Calculated properties

At the DFT (PBE) level, CoNi3Si4 in R3, no. 146 (biaxial ε∥ = +1%, (0001) plane) shows an average DOS within approximately ±0.2 eV of the Fermi level of 0.311 states/eV per atom, an energy relative to the unstrained structure of 2.100 meV per atom and a ⟨σ∥⟩ (tension positive) of 2.937 GPa. In experiments on GaAs (F-43m), the volume is 22.59 Å³/atom (diffraction). At the DFT (PBE) level, GaAs in R-3m shows a V/N of 24.7 A^3/atom. According to DFT (r2SCAN), Ti2CSn MAX phase in P63/mmc (+2.25% shear strain between [11-20] and [1-100]) (remark: doubtful: the k-mesh, or the interpolation on it, may be too coarse) has an average DOS within approximately ±0.2 eV of the Fermi level of 0.445 states/eV per atom. At the DFT (PBEsol) level, Cs4RhCuC4 in P-3m1 (+3% biaxial strain in the (11-20) plane) shows an out-of-plane strain normal to (11-20) of -2.140 %. At the DFT (r2SCAN) level, Sn3GeSi3 in Cm, no. 8 shows a V/N of 26.3 A^3/atom. At the PBE+D3 level, body-centered tetragonal ZnO shows a relative energy vs. the wurtzite polymorph of 29.71 meV per atom. According to PET-MAD-S 1.6 (machine-learned potential), ordered GaP0.5As0.5 in Pmn21, no. 31 (ε_[010] = +1.6%, uniaxial) has a V/N of 21.7 A^3/atom. According to DFT (PBEsol), CdSnO3 in R32, no. 155 has an electron effective mass m* of 0.13 m₀. According to DFT (r2SCAN), K2PbPBr in Cmmm, no. 65 has a V/N of 35.6 A^3/atom. According to DFT (LDA), Hf3VS8 in P-3m1 (+2% biaxial strain in the (0001) plane, other dimensions held) has a calculated energy band gap of 0.00 eV. Experimentally, GeSe2 (phase not stated) has a formation enthalpy of -90 kJ/mol (298 K). According to MACE-MPA-0 (machine-learned potential), GeSe2 in P42/nmc, no. 137 (remark: doubtful: it includes the strain energy of another functional's geometry) has a heat of formation of -0.19 eV per atom. According to DFT (r2SCAN), Al4NP3 in R3m, no. 160 has an electron effective mass m* of 0.23 m₀. According to DFT (PBEsol), Pb3MgSnS5 in I4mm, no. 107 (biaxial ε∥ = +2%, (100) plane) has a lattice constant c of 29.29 Å, a density ρ of 6.219 g/cm³, an average distance from each atom to its closest neighbor of 2.704 Å, a smallest first-neighbour distance of tin of 2.633 Å, a distance from Sn to its farthest first-shell neighbor of 3.275 Å and an out-of-plane strain normal to (100) of -1.390 %. According to DFT (PBEsol), PbSn4S5 in I4/mmm (+1.6% biaxial strain in the (001) plane) has a V/N of 24.7 A^3/atom. At the PET-OMat-S (machine-learned potential) level, ordered AlP0.5As0.5 in Pmn21, no. 31 shows a G_Hill of 43.59 GPa, a Hill-averaged Young's modulus of 109.6 GPa, a Poisson's ratio (Voigt–Reuss–Hill average) of 0.257, a Vickers hardness (empirical model) of 6.581 GPa, a vL (polycrystal) of 6.666 km/s and a polycrystalline transverse sound velocity of 3.813 km/s. According to B3LYP, ScAl2N3 in Cm, no. 8 has a calculated smallest direct gap of 5.351 eV. At the DFT (PBE) level, ordered Mg0.25Zn0.75O in Amm2, no. 38 shows a V/N of 12.9 A^3/atom. According to DFT (PBEsol), HfRuPtSi2 in I-4m2, no. 119 has an average DOS within approximately ±0.2 eV of the Fermi level of 0.352 states/eV per atom, an intraband plasma frequency ωp (isotropic average) of 5.005 eV, a basal-plane Drude plasma energy ħω_p of 4.385 eV, a c-axis Drude plasma frequency of 6.058 eV, an orientation-averaged ρλ product of 13.11 10⁻¹⁶ Ω m² and a (ρλ)_ab of 16.26 10⁻¹⁶ Ω m². According to PW91, a two-dimensional crystal of InAsSTe2 (remark: doubtful: it includes the strain energy of another functional's geometry) has a heat of formation of -0.06 eV per atom. At the DFT (PBE) level, Sr2ZrTiO6 in I4/m (+1.5% biaxial strain in the (001) plane, other dimensions held) shows an energy relative to the unstrained structure of 5.629 meV per atom and a ⟨σ∥⟩ (tension positive) of 4.806 GPa. According to DFT (LDA), TiReS2Se2 in P-6m2, no. 187 has an average DOS within approximately ±0.2 eV of the Fermi level of 0.883 states/eV per atom, a spin polarisation of the electronic states near the Fermi level of 5.89 % and a maximum local spin moment of 0.129 μ_B. At the vdW-DF2 level, PtAg3 in Pm-3m shows an average DOS within approximately ±0.2 eV of the Fermi level of 0.277 states/eV per atom, a ⟨vF⟩ of 10.11 10⁵ m/s, a G_Hill of 23.91 GPa, a Hill-averaged Young's modulus of 65.66 GPa, an elastic stiffness constant C11 of 102.7 GPa and an elastic stiffness constant C12 of 78.05 GPa. At the DFT (LDA) level, ordered Sc0.5In0.5N in R-3m, no. 166 (biaxial ε∥ = -1.2%, (0001) plane) shows a frequency of the lowest Γ-point optical mode (negative values denote imaginary frequencies) of 148.3 cm-1. According to DFT (PBE), YCoGa5 in P4/mmm, no. 123 has an average DOS within approximately ±0.2 eV of the Fermi level of 0.297 states/eV per atom.